Simulation summary

LiZnN (lithium zinc nitride) (No. 216), +0.8% (110) biaxial strain by PBE+D3 (remark: without LO-TO splitting) → top optical phonon 534 cm⁻¹
SnGeSi14 (P-42m) by HSE06@PBE → calculated band gap 0.86 eV
Tl2ZnHfS4 (C2/m) by MACE-MPA-0 (machine-learned potential) → volume 23.9 Å³ per atom
Pt2Si (P63/mmc), at 10 GPa by DFT-PBE → volume 14.4 Å³ per atom [measured: Pt2Si (I4/mmm) at ambient pressure: volume 15.49 Å³/atom (diffraction)]
In4Ga2P3As3 (No. 8), -1.5% (001) biaxial strain by DFT-PBEsol → longest distance from In to its first shell of neighbours 2.608 Å, strain normal to the (001) plane 1.047 %
NaV2O5 (No. 63) by DFT-PBEsol → net moment 0.12 μB per atom
Fe2CoNi (No. 166) by DFT (LDA) → net moment 1.69 μB per atom
HfSi3O8 (No. 12), using the GeSi3O8 cell parameters by DFT-PBE → mean electron mass 0.88 electron masses
HfTaNb2N4 (P2/m) by DFT-r2SCAN → lattice constant a 5.423 Å, lattice constant b 3.138 Å, lattice constant c 5.444 Å, density 11.43 g/cm³, mean distance to the nearest neighbour 2.199 Å, β of the conventional cell 109.4 °
Sn3GeSi2N8 (No. 6), -0.8% (010) biaxial strain by DFT-PBE → longest distance from Si to its first shell of neighbours 1.839 Å, strain normal to the (010) plane 0.381 %
FeCo3 (Pm-3m) by optB88-vdW → bulk modulus 207 GPa
AlSb (aluminum antimonide) by DFT-HSE06 → calculated band gap 1.82 eV [measured: band gap 1.62 eV (cubic, 298 K)]